trigonal GaIn3Se4 (P3m1), +0.5% [0001] uniaxial strain / PBE+D3(BJ) / hole effective mass (harmonic mean over directions): 0.132 m_e
monoclinic B4Co2FeNi (Pm), under biaxial strain of +2% in the (010) plane / PET-OMat-S (machine-learned potential) / ΔE vs. the undeformed cell: 6.102 meV per atom / ⟨σ∥⟩ (tension positive): 6.361 GPa
cubic CoTi (Pm-3m) / PBEsol / total magnetic moment per atom: 0.34 μB per atom
rhombohedral Al2AsP (R3m), under biaxial strain of -2.4% in the (0001) plane / PBEsol / static εr: 10.8
tetragonal potassium tetrabromoplatinate (K2PtBr4) (P4/mmm), under biaxial strain of +2.4% in the (001) plane / PBEsol (remark: doubtful) / hole effective mass (harmonic mean over directions): 3.570 m_e
tetragonal AuBiO2 (P4mm) / r2SCAN / density of states at the Fermi level: 0.072 states/eV per atom
orthorhombic Cu3Pt (Imm2) / MACE-MPA-0 (machine-learned potential) / atomic volume: 13.0 Å³ per atom
Pt2GeSi (P4/mmm), at 8 GPa / PBE / DOS within ~0.2 eV of EF: 0.469 states/eV per atom / mean Fermi velocity ⟨vF⟩: 6.708 10⁵ m/s
YAlO3 (Imma), +1.5% uniaxial strain along [001], other dimensions held / LAK / CBM effective mass: 0.83 m_e
rhombohedral AlMnO6Y2 (R-3), at the lattice parameters of La2MnAlO6 / PBE / DOS within ~0.2 eV of EF: 0.420 states/eV per atom / spin polarization near EF: 100 % / largest local magnetic moment (spin contribution): 3.640 μB
hexagonal B3InN4 (P-6m2) / PET-OMat-S (machine-learned potential) / lowest Γ-point phonon frequency excluding acoustic modes (imaginary reported as negative): -583.8 1/cm
Mn3AuZn2 (P-3m1) / SevenNet-l3i5 (machine-learned potential) (remark: without LO-TO splitting) / ω_max(Γ): 239 1/cm
monoclinic BCoFe (Cm) / PBE / DOS within ~0.4 eV of EF: 0.810 states/eV per atom / spin polarization near EF: -32.53 % / largest local magnetic moment (spin contribution): 1.990 μB
orthorhombic NbP2Ta (Imm2) / PBE / lowest Γ-point phonon frequency excluding acoustic modes (imaginary reported as negative): 157.0 1/cm
tetragonal zirconium oxide / PBE (remark: without LO-TO splitting) / ω_max(Γ): 620 1/cm [experiment: highest zone-centre phonon 648 cm⁻¹ (tetragonal, powder, Raman spectroscopy)]
hexagonal N2NbTa (P-6m2) / PBEsol / formation energy from the elements: -1.30 eV atom⁻¹
monoclinic GeRu2Si (P2_1) / PBEsol / atomic volume: 13.5 Å³ per atom
trigonal AuCl2Li (P3m1) / PET-OMat-S (machine-learned potential) / lowest Γ-point phonon frequency excluding acoustic modes (imaginary reported as negative): -76.79 1/cm
orthorhombic CMnO2Sr (Pmmm) / r2SCAN (remark: doubtful: it includes the strain energy of another functional's geometry) / formation energy from the elements: -1.22 eV atom⁻¹
cubic perovskite calcium titanium oxide / WC (remark: without LO-TO splitting) / ω_max(Γ): 602 1/cm
trigonal Ag2Al5Co (P-3m1) / PBE / total magnetic moment per atom: 0.08 μB per atom
orthorhombic CaCuOSe (Pmmm) / PBE / atomic volume: 19.0 Å³ per atom
cubic Cr3Ga (Pm-3n) / PBEsol / cell parameter a: 4.535 Å / crystallographic density Dx: 8.038 g/cm³ / mean nearest-neighbour (NN) spacing: 2.334 Å [experiment: a = 4.64 Å (Cr3Si type)]
rhombohedral AlCdInO4 (R3m), at 1.5 GPa / PBE / atomic volume: 12.6 Å³ per atom